formula; space group; system; method; remark; result; measured
Mo2RhCu; P4mm; -; GGA-PBEsol; -; average volume per atom 14.0 Å3/atom; -
AlBN2; P3m1; -; GGA-PBEsol; without LO-TO splitting; highest optical phonon frequency at Γ 1020 cm-1; -
K4H3Cl; Pm-3m; -; GGA-PBEsol; -; E_f -0.64 eV per atom; -
W4Al2CN; P-3m1; -; r2SCAN meta-GGA; -; average volume per atom 12.9 Å3/atom; -
rock-salt CaSe; Fm-3m; +2.25% uniaxial strain along [001], other dimensions held; optB88-vdW; -; "hole conductivity effective mass (directional harmonic mean) 0.401 m₀; elastic strain energy 4.337 meV per atom; uniaxial stress σ (positive in tension) 2.272 GPa"; -
B11 ZrAg; P4/nmm; at 6 GPa; RPBE; -; average volume per atom 19.8 Å3/atom; ZrAg (P4/nmm) at ambient pressure: volume = 19.85 Å³/atom (diffraction)
C11b HfPd2; -; -; PET-OMAD-S (machine-learned potential); -; bulk modulus 164 GPa; -
ordered Ta0.75Nb0.25C; Pm-3m; -; r2SCAN meta-GGA; -; softest optical mode frequency at q = 0 (negative if unstable) 149.9 cm-1; -
rutile tin dioxide; -; +1.5% isotropic strain within the (001) plane; HSE06@PBE; -; theoretical smallest direct gap 2.572 eV; unstrained SnO2 (P42/mnm): band gap = 3.6 eV (300 K, optical)
BGaAl2N4; I-4; -; GGA-PBEsol; -; bulk modulus 231 GPa; -
Ag; Fm-3m; -; GGA-PBEsol; -; "Drude plasma energy ħω_p averaged over directions 9.206 eV; product of resistivity and electron mean free path, averaged over directions 8.339 10⁻¹⁶ Ω m²; Hill-averaged Poisson ratio 0.365; longitudinal wave velocity of the polycrystalline aggregate 3.944 km s⁻¹; transverse acoustic velocity vT in polycrystalline form 1.821 km s⁻¹; Debye temperature from elastic wave velocities 239.2 K"; plasma energy = 9.2 eV (Drude fit with constant interband permittivity), Poisson's ratio = 0.367 (293 K, isotropic aggregate), longitudinal speed of sound = 3704 m/s (293 K), transverse speed of sound = 1610 m/s (298 K), Debye temperature = 212 K (from elastic constants)
cubic gallium phosphide; -; under an applied pressure of 8 GPa; WC; -; electron band mass 0.31 m₀; GaP (F-43m): electron mass = 0.25 m_e (n-type, cyclotron mass, B along [100], pulsed-field cyclotron resonance)